Computed values

Within GFN1-xTB (tight binding), hexagonal BN in No. 187 (uniaxial strain ∥ [11$\bar{2}$0]: +1%) is found to have a computed band gap of 3.94 eV. Experiment gives unstrained BN (P-6m2) an optical gap of 6.04 eV (deep-UV cryogenic micro-photoluminescence of the exciton). Within HSE06@PBE, tetragonal ordered Mg$_{0.5}$Zn$_{0.5}$O in No. 122 ((100)-plane biaxial strain: -0.5%) is found to have a computed band gap of 3.79 eV. Experiment gives Mg0.5Zn0.5O (alloy, P63mc) a band gap of 4.5 eV (film). tetragonal ordered Si$_{0.5}$Sn$_{0.5}$O$_2$ in No. 115 was studied in GW (G0W0@PBE), where its computed band gap equals 2.92 eV. tetragonal ordered GaP$_{0.8}$As$_{0.2}$ in No. 82 was studied in r2SCAN, where its computed band gap equals 1.81 eV. When GaP0.8As0.2 (alloy, F-43m) is measured, the band gap is 2.06 eV (polycrystal, indirect, photovoltaic and luminescence). trigonal AsCa$_2$Cl in No. 156 was studied in GW (G0W0@PBEsol), where its computed band gap equals 2.48 eV. Within HSE06@PBE, orthorhombic ordered Al$_{0.5}$Ga$_{0.5}$P$_{0.25}$Sb$_{0.75}$ in No. 38 (under 0.5 GPa pressure) is found to have a computed band gap of 0.82 eV. wurtzite ZnS in P63mc (started as wurtzite) was studied in revTPSS, where its computed band gap equals 2.36 eV. Measurements on it find a band gap of 3.91 eV (2H, 2 K, gap at Gamma). Within HSE06@PBE, fluorite HfO$_2$ is found to have a computed band gap of 5.50 eV. Experiment gives HfO2 (phase not stated) a band gap of 5.68 eV. monoclinic Ge$_4$HfN$_8$Si in No. 12 (-2.25% [001] uniaxial strain, lateral dimensions fixed) was studied in PBE, where its computed band gap equals 1.06 eV. monoclinic ordered Hf$_{0.5}$Zr$_{0.5}$N in No. 12 (uniaxial strain ∥ [010]: -1.2%) was studied in LDA, where its computed band gap equals 0.00 eV. Within HSEsol, trigonal C$_6$Si$_5$Sn in No. 156 (uniaxial strain ∥ [0001]: -1.5%) is found to have a computed band gap of 1.53 eV. trigonal ordered Ta$_{0.5}$Nb$_{0.5}$Al$_5$ in No. 149 ((0001)-plane biaxial strain: +2.25%) was studied in rev-vdW-DF2, where its computed band gap equals 0.00 eV.